Computed values

CsHgBr3 (Pmm2)
functional: HSE06 hybrid DFT
theoretical electronic band gap: 2.60 eV
observed: CsHgBr3 (trigonal noncentrosymmetric, P32): band gap 3.0 eV (powder, UV-vis diffuse reflectance)

aluminum orthovanadate (Fd-3m)
functional: HSE06 hybrid DFT
theoretical electronic band gap: 4.38 eV